crystal, symmetry, system, theory, remark, result, lab value
gas-phase reaction Ru(chd)(CO)2 + SiH(OSiH3)3 → RuH(Si(OSiH3)3)(chd)(CO)2, -, "second reactant: a molecular model of a hydride; surface modeled: silica; chd: 1,3-cyclohexadiene", PW6B95-D3(BJ)//ωB97X-D3(BJ), not checked against measurements; the bond is only partly broken in the product, enthalpy of reaction at 298 K -112.7 kJ mol⁻¹, -
HfB12, Fm-3m, -, r²SCAN, -, lattice constant a 7.372 Å, a = 7.377 Å